DFT results

HSE06+D3 run on C2H5O3Re [#14], P = 4.5 GPa finished: lattice constant a = 6.031 Å, b-axis length = 4.660 Å, cell parameter along the c axis = 14.77 Å, density = 4.383 g/cc, mean NN distance = 1.311 Å, minimum distance from O to its nearest neighbors = 1.702 Å [expt.: C2H5O3Re (P21/c): a = 6.421 Å (single crystal, 150 K, single-crystal X-ray diffraction, on the paper's own axes)]
HSE06@PBE run on W4SeTe7 [#6], under uniaxial strain of +2.4% in the [100] direction, other dimensions fixed finished: calculated minimum direct band gap = 1.116 eV